Calculated properties

Formula & Space group & Case & Method & Remark & Result & experiment \\
\hline
Bi$_5$SbSe$_6$ & P3m1, trigonal & +2.25% shear strain between [1-100] and [0001] & DFT-LDA & - & E$_{strained}$ − E$_{unstrained}$ 1.757 meV/atom; σ$_{shear}$ 0.903 GPa & - \\
Ga$_3$PAs$_2$ & I$\bar{4}$m2, tetragonal & on the lattice of Al3PAs2 & DFT-LDA & - & hole conductivity effective mass (directional harmonic mean) 0.109 m0 & - \\
α-BeI$_2$ & - & - & r2SCAN+D3(BJ) & - & volume 34.5 Å³/atom & volume 34.29 Å³/atom (diffraction) \\
Tl2ZnTiS4 & C2/m & - & DFT-LDA & doubtful: it includes the strain energy of another functional's geometry & formation energy per atom -0.80 eV/atom & - \\
wurtzite AlSb & - & - & GGA-PBEsol & - & formation energy per atom -0.10 eV/atom & AlSb (zincblende, F-43m): formation enthalpy -50.2 kJ/mol (300 K) \\
LaAgOSe & P3m1, trigonal & - & r2SCAN+D3(BJ)-ATM & - & hole conductivity effective mass (directional harmonic mean) 0.258 m0 & - \\
PbSnSSe & Amm2, orthorhombic & -0.8% uniaxial strain along [100] & r2SCAN+rVV10 & doubtful & CBM effective mass 0.22 m0 & - \\
CoCuAl & Pm & - & PBE+D2 & doubtful: it includes the strain energy of another functional's geometry & formation energy per atom -0.09 eV/atom & - \\
GeSnS$_2$Se$_2$ & - & 2D form, -2.4% biaxial strain in its plane & PBE+D3(BJ) & - & ionisation energy 5.51 eV & - \\
SiGe$_5$N$_8$ & Pm, monoclinic & -2% biaxial strain in the (010) plane & PBE+D3(BJ) & - & CBM effective mass 0.31 m0 & - \\
In$_2$AlP$_2$As & Imm2, orthorhombic & - & GGA-PBEsol & - & calculated bandgap 0.99 eV & - \\
BaSrTi$_2$O$_6$ & P4mm, tetragonal & -0.8% biaxial strain in the (001) plane & PBE0+D3(BJ)-ATM & - & calculated E$_g$^dir 4.133 eV & BaSrTi2O6 (alloy, Pm-3m): smallest direct gap 3.96 eV (film, optical transmittance) \\
HfZr$_5$N$_6$ & P$\bar{6}$m2, hexagonal & +3.6% biaxial strain in the (10-10) plane, other dimensions held & GGA-PBEsol & - & D(E) averaged from about 0.4 eV below to about 0.4 eV above E$_F$ 0.311 states/eV per atom; E$_{strained}$ − E$_{unstrained}$ 56.32 meV/atom; ⟨σ$_∥$⟩ (tension positive) 19.85 GPa & - \\
SnGe2O6 & C2/c & -0.5% biaxial strain in the (001) plane & GGA-PBEsol & - & E$_{strained}$ − E$_{unstrained}$ 0.303 meV/atom; ⟨σ$_∥$⟩ (tension positive) -0.797 GPa & - \\
FeCo$_9$ & P$\bar{6}$m2, hexagonal & at 4.5 GPa & WC & - & D(E) averaged from about 0.2 eV below to about 0.2 eV above E$_F$ 0.973 states/eV per atom; spin polarization near the Fermi level -51.27 %; max. atomic spin moment m$_s$ 2.141 Bohr magnetons & - \\
ScInN2 & P4/mmm & -1% uniaxial strain along [100] & HSE & - & calculated E$_g$^dir 2.085 eV & - \\
Sc$_2$Hf$_5$ZrN$_2$ & Amm2, orthorhombic & - & GGA-PBEsol & - & D(E) averaged from about 0.2 eV below to about 0.2 eV above E$_F$ 0.615 states/eV per atom & - \\
Fe$_3$CoMnNi & P4mm, tetragonal & on the lattice of Fe3CoPtNi & GGA-PBE & - & D(E) averaged from about 0.2 eV below to about 0.2 eV above E$_F$ 1.195 states/eV per atom; spin polarization near the Fermi level -27.94 %; max. atomic spin moment m$_s$ 2.833 Bohr magnetons & - \\
Pb2HfSnO6 & C2/m & - & DFT-LDA & - & calculated E$_g$^dir 2.354 eV & - \\
GeSnO$_3$ & Pm$\bar{3}$m, cubic & - & GGA-PBE & - & Hill-averaged Poisson ratio 0.297; speed of sound (longitudinal, polycrystalline) 6.458 km/s; transverse acoustic velocity v$_T$ in polycrystalline form 3.471 km/s; Debye temperature from elastic constants 486.5 K & - \\
Ga4Al4As7Sb & Pm & -1% uniaxial strain along [001] & PET-OMAD-S (machine-learned potential) & - & volume 23.4 Å³/atom & - \\
NbWVS6 & - & sheet & GGA-PBE & - & formation energy per atom -0.90 eV/atom & - \\
In$_2$CuSn$_3$ & P6$_3$/mmc, hexagonal & - & r²SCAN & - & volume 25.4 Å³/atom & - \\
YSiGeNbS$_8$ & I$\bar{4}$m2, tetragonal & -1% biaxial strain in the (001) plane & GGA-PBE & - & volume 22.0 Å³/atom & - \\
Al4TeSeS2 & - & sheet & HSE06@PBE & - & calculated E$_g$^dir 2.125 eV & - \\
Ta2Co & I4/mcm & - & PET-OMat-S (machine-learned potential) & - & volume 15.5 Å³/atom & volume 15.49 Å³/atom (diffraction) \\
CsCl-type CoAl & - & - & GGA-PBEsol & - & D(E) averaged from about 0.2 eV below to about 0.2 eV above E$_F$ 0.418 states/eV per atom; average Fermi velocity 3.177 10⁵ m/s; max. atomic spin moment m$_s$ 0.000 Bohr magnetons & - \\
GaB$_5$N$_4$As$_2$ & Amm2, orthorhombic & - & PBE+D3(BJ) & - & volume 12.5 Å³/atom & - \\
NaBr & Fm$\bar{3}$m, cubic & on the lattice of AgBr & r²SCAN & - & CBM effective mass 0.32 m0 & - \\
cubic KNbO$_3$ & - & +2% biaxial strain in the (001) plane & GGA-PBEsol & doubtful & lowest q = 0 optical phonon frequency ν$_{opt}$ (minus sign if imaginary) -286.6 cm-1 & - \\
YInGa2O6 & R3 & - & MACE-MPA-0 (machine-learned potential) & - & lowest q = 0 optical phonon frequency ν$_{opt}$ (minus sign if imaginary) 136.8 cm-1 & - \\
AgInMo$_2$O$_8$ & I$\bar{4}$, tetragonal & at 20 GPa & GGA-PBE & doubtful & hole conductivity effective mass (directional harmonic mean) 8.001 m0 & - \\